1. La2IrGa (space group Amm2), (015) surface: DFT (r2SCAN) surface energy γ 0.96 J/m2
2. chalcopyrite Sb2SiZn: the study of doping limits (r2SCAN, against HSE06's band edges) n-type dopability limit below the conduction-band minimum (CBM) 0.59 eV, p-type Fermi-level pinning energy above the valence-band maximum -0.27 eV, lower of the n-type and p-type doping limits -0.27 eV
3. Mg16O24PdSr7 (space group Fmm2): PBE0 calculated density 4.19 g/cm³, energy relative to competing phases 117 meV/atom
4. Ti3MoC3 (space group Cmcm), dilute N solute: DFT (r2SCAN) E_sol(N_C) -2.94 eV, enthalpy of solution of N substituting for C at the solubility limit 0.22 eV, relaxation volume of N on the C site -1.5 Å3
5. N9PS (space group P2_1/c), (110) surface: r2SCAN+rVV10 surface energy γ 0.11 J/m2
6. ReV2 (space group P-3m1): DFT (r2SCAN) ΔE_f -0.37 eV per atom
7. HoTaO4 (space group C2/c): DFT (r2SCAN) calculated density 9.39 g/cm³, energy relative to competing phases -66 meV/atom
8. bismuthinite (Bi2S3) (space group Pnma): r2SCAN+rVV10 calculated density 6.37 g/cm³, atomization energy per atom 3.30 eV per atom; vs observed: density = 6.624 g/cm³ (bismuthinite, native mineral, specific gravity), cohesive energy = 1393.7 kJ/mol (298 K, enthalpy of atomisation at 298.15 K)
9. MnNb3Se8 (space group P-6m2): r2SCAN+rVV10 calculated density 6.08 g/cm³, energy relative to competing phases 32 meV/atom, atomization energy per atom 4.68 eV per atom, density of states at the Fermi level 0.35 per eV per atom
10. AlHf2Si (space group Amm2): DFT (r2SCAN) bulk elastic modulus 139 GPa
11. L12 Pt3Ti, (111) surface: DFT (r2SCAN) (remark: on (111), O next to Ti, H to Pt and Ti) ΔE‡_diss(H2O*, r²SCAN) 0.49 eV, DFT-r2SCAN transition-state energy for bond cleavage in H2O -0.456 eV
12. GeIn2N4Zn (space group I-42m), Na interstitial: DFT (r2SCAN) change in total magnetic moment of the cell on adding one Na atom 0.00 Bohr magnetons
13. Mn2Zr (space group P6_3/mmc), (21-30) surface: DFT (r2SCAN) surface energy γ 2.02 J/m2
14. CdMg5S6 (space group P31m), (10-10) surface: r2SCAN+rVV10 surface energy γ 0.70 J/m2
15. BiOScY (space group P4/nmm): r2SCAN+rVV10 (remark: the magnetic order is undecided) magnetization M 0.23 Bohr magnetons per atom
16. N2ScTi (space group R-3m): DFT (r2SCAN) modulus of rigidity (G) 187 GPa, Young's modulus (Y) 449 GPa
17. GaPdY (space group Pnma): DFT (r2SCAN) modulus of rigidity (G) 28 GPa, Young's modulus (Y) 78 GPa
18. BiCa2Pd2 (space group Immm): r2SCAN+rVV10 calculated density 7.21 g/cm³, energy relative to competing phases 50 meV/atom, atomization energy per atom 3.96 eV per atom, density of states at the Fermi level 0.35 per eV per atom
19. W2MnB2 (space group P4/mbm): DFT (r2SCAN) elongation of the equilibrium crystal shape 1.05, particle flatness (Wulff model) 1, fraction of the Wulff shape covered by the predominant {hkl} family 32 %, mean specific surface energy of the Wulff polyhedron 3.27 J/m2, ΔE_f (5 nm particle) -0.160 eV per atom, particle sphericity from the Wulff construction 0.96
20. Sr3CaSi2O8 (space group C2/c): hybrid DFT (HSE06) theoretical electronic band gap 6.34 eV
21. Cu8Ge3 (space group C2/m): DFT (r2SCAN) modulus of rigidity (G) 40 GPa, Young's modulus (Y) 109 GPa
22. Pb7Bi (space group Fm-3m): r2SCAN+rVV10 modulus of rigidity (G) 11 GPa, Young's modulus (Y) 32 GPa
23. ecandrewsite (O3TiZn), (01-12) surface: HSE06, as a correction to r2SCAN+rVV10 HSE06 ionization potential 7.65 eV, depth of the HSE06 conduction band minimum below the vacuum level 2.90 eV
24. N3TaZn2 (space group P31m): hybrid DFT (HSE06) theoretical electronic band gap 2.77 eV; vs observed: N3TaZn2 (alloy, P63mc): band gap = 2.4 eV (film, UV-Vis absorption)
25. O9Sr3W2 (space group C2/c), Mg interstitial: DFT (r2SCAN) relaxation volume of one Mg interstitial 26.4 Å3, change in total magnetic moment of the cell on adding one Mg atom 1.81 Bohr magnetons
26. O3Sr (space group Aea2): DFT (r2SCAN) calculated density 3.95 g/cm³, energy relative to competing phases 71 meV/atom, atomization energy per atom 4.09 eV per atom
27. AgBe2Ti2 (space group P4/mbm), (211) surface: DFT (r2SCAN) surface energy γ 2.27 J/m2
28. Al2B2CoMn2 (space group Cmmm), (150) surface: DFT (r2SCAN) surface energy γ 2.42 J/m2
29. B2Pd13 (space group P-1): DFT (r2SCAN) elongation of the equilibrium crystal shape 1.01, particle flatness (Wulff model) 1.03, fraction of the Wulff shape covered by the predominant {hkl} family 16 %, mean specific surface energy of the Wulff polyhedron 1.59 J/m2, ΔE_f (5 nm particle) 0.009 eV per atom, particle sphericity from the Wulff construction 0.94
30. LaPt2Si2 (space group P4/nmm), neutral Pt vacancy: DFT (r2SCAN) vacancy-induced change in total magnetic moment 0.00 Bohr magnetons
31. AgCu3Al4Te8 (space group P1): r2SCAN+rVV10 magnetization M 0.00 Bohr magnetons per atom
32. rock-salt NbC (space group Fm-3m), (100) surface: DFT (r2SCAN) work function Φ 3.65 eV; vs observed: NbC (Fm-3m): work function = 4.02 eV (298 K)